First-principles data

| Formula | Symmetry | Case | Functional | Remark | Result | expt. |
|---|---|---|---|---|---|---|
| TiW2C3 | #194 | - | DFT-r2SCAN | - | cell volume per atom 10.2 A^3/atom | - |
| ZrInAl2 | I4/mmm | (111) surface | DFT-r2SCAN | - | surface energy per unit area 1.26 J m-2 | - |
| CdZnSn2N4 | I-4 | - | DFT-HSE06 | - | theoretical E_g 0.90 eV | - |
| Ca3Nb4O12Cl2 | #15 | - | DFT-r2SCAN | - | bulk modulus K 71 GPa | - |
| Ta9O21(AsO4) | #82 | - | an optimally tuned hybrid with spin-orbit coupling | - | theoretical E_g 4.95 eV | - |
| YSc2TlN | #123 | - | DFT-r2SCAN | - | enthalpy of formation -1.15 eV atom⁻¹ | - |
| Bi2MgO4 | #14 | - | r2SCAN+rVV10 | - | cell volume per atom 15.3 A^3/atom | - |
| (AsH3)(As4S4) | #1 | - | r2SCAN+rVV10 | - | bulk modulus K 8 GPa | - |
| VBO4 | #82 | (100) surface | r2SCAN+rVV10 | - | semilocal IP 9.20 eV; depth of the conduction band minimum below the vacuum level in semilocal DFT 5.85 eV | - |
| La3TaSe3S4 | #173 | (11-20) surface | DFT-r2SCAN | - | surface energy per unit area 0.55 J m-2 | - |
| Y2ZnSe4 | #166 | - | DFT-r2SCAN | - | modulus of elasticity in shear 26 GPa; E 67 GPa | - |
| CuMgF6 | #2 | (101) surface | r2SCAN+rVV10 | - | semilocal IP 10.07 eV; depth of the conduction band minimum below the vacuum level in semilocal DFT 9.63 eV | - |
| La17GdCu6O36 | #12 | - | DFT-HSE06 | the magnetic order is undecided | maximum magnetic moment on an individual atom 6.90 μB; μ_0M 0.09 T | - |
| K2Dy4Cu4S9 | C2/m | - | DFT-r2SCAN | - | cell volume per atom 21.1 A^3/atom | volume 21.20 Å³/atom (diffraction) |
| Ta3GaSi5 | #5 | (100) surface | DFT-r2SCAN | - | surface energy per unit area 2.26 J m-2 | - |
| La3BiTe3 | #161 | - | DFT-HSE06 | - | theoretical E_g 0.84 eV | - |
| Hg2AlBr2Cl3 | P21 | - | r2SCAN+rVV10 | - | modulus of elasticity in shear 6 GPa; E 16 GPa | - |
| HfZrCN | #123 | - | DFT-r2SCAN | - | theoretical E_g 0.00 eV | - |
| Rh2TlAl | #123 | - | DFT-r2SCAN | - | enthalpy of formation -0.51 eV atom⁻¹ | - |
| Ba8Bi8AtCl39 | #3 | - | HSEsol | - | cell volume per atom 36.2 A^3/atom | - |
| NH4InSeS | #19 | - | r2SCAN+rVV10 | - | theoretical direct band gap 2.37 eV | - |
| Zr3(CN2)N3 | #160 | - | DFT-r2SCAN | - | cell volume per atom 12.5 A^3/atom | - |
| CsPt8Si8 | #12 | - | DFT-r2SCAN | - | enthalpy of formation -0.64 eV atom⁻¹ | - |
| Co5Ge | #164 | (10-10) surface | DFT-r2SCAN | - | work function 4.42 eV | - |